We ran r²SCAN+D4 on orthorhombic AuCl (gold(I) chloride) (Ibam, No. 72) and found that its magnetization M is 0.00 μB per atom.
We ran DFT-HSE06 on monoclinic AgAsS$_{2}$ (Cc, No. 9) and found that its computed electronic band gap is 1.21 eV. As measured, AgAsS2 (phase not stated) has a band gap of 2.11 eV (295 K, indirect, polarization parallel to crystal axis, indirect absorption edge).
When NdTcB2O8 (C2) is calculated with r²SCAN+rVV10, the ρ is 3.55 g/cm^3 and the E$_{compound}$ − E$_{competing}$ phases is 13 meV per atom.
When LaYO3 (R3c) is calculated with DFT-r2SCAN, the ρ is 5.82 g/cm^3, the E$_{compound}$ − E$_{competing}$ phases is 30 meV per atom and the atomization energy per atom is 7.06 eV atom⁻¹.
When tetragonal AuKTe$_{2}$ (P4/mbm, No. 127) (spin polarization neglected) is calculated with r²SCAN+rVV10, the bulk modulus B$_{0}$ is 23 GPa.
When orthorhombic Rb$_{2}$Te (rubidium telluride) (Pbcm, No. 57) is calculated with DFT-r2SCAN, the ρ is 3.28 g/cm^3, the E$_{compound}$ − E$_{competing}$ phases is 42 meV per atom and the atomization energy per atom is 2.42 eV atom⁻¹. In experiments on Rb2Te (phase not stated), the density is 3.62 g/cm³ (pycnometric).
We ran PBE force theorem, mean field on tetragonal RhFe$_{3}$ (P4/mmm, No. 123) (transition: Curie) and found that its mean-field Curie temperature from the magnetic force theorem is 1875 K.
When LiV2O4 (Fd-3m) (element: Li) is calculated with r²SCAN+U, the average lithium insertion voltage is 2.40 V.
When hexagonal FeTiB$_{4}$ (P6/mmm, No. 191) is calculated with DFT-r2SCAN, the ρ is 5.09 g/cm^3, the E$_{compound}$ − E$_{competing}$ phases is 88 meV per atom, the atomization energy per atom is 6.24 eV atom⁻¹ and the density of states at the Fermi level is 0.23 per eV per atom.
When tetragonal EuS$_{3}$ (P$\bar{4}$2$_{1}$m, No. 113) is calculated with r²SCAN+D3, the maximum local magnetic moment is 6.83 μB, the magnetisation μ$_{0M}$ is 0.97 T, the magnitude of the spin polarisation P at the Fermi energy is 89 % and the E(lowest non-FM order) − E(FM) is 2 meV per magnetic atom.
When Ni3V2O8 (Cmce) is calculated with r²SCAN+rVV10, the magnetization M is 0.00 μB per atom.
When cubic PaTh$_{3}$O$_{8}$ (Pm$\bar{3}$m, No. 221) is calculated with DFT-r2SCAN (remark: the magnetic order is undecided), the magnetization M is 0.08 μB per atom.
When cubic Co$_{8}$N (Fm$\bar{3}$m, No. 225) is calculated with DFT-r2SCAN, the magnetization M is 1.49 μB per atom.
We ran DFT-PBE on triclinic SmBO$_{3}$ (samarium borate) (P$\bar{1}$, No. 2) and found that its volume is 12.2 Å^3/atom. As measured, SmBO3 (P1) has a volume of 11.80 Å³/atom (diffraction).
When NbO2I (Ama2) is calculated with r²SCAN+rVV10, the volume is 19.3 Å^3/atom.
When monoclinic CoTe$_{2}$I$_{4}$ (P2/c, No. 13) is calculated with r²SCAN+U+rVV10, the maximum local magnetic moment is 2.56 μB, the magnetisation μ$_{0M}$ is 0.00 T and the E(lowest non-FM order) − E(FM) is -4 meV per magnetic atom.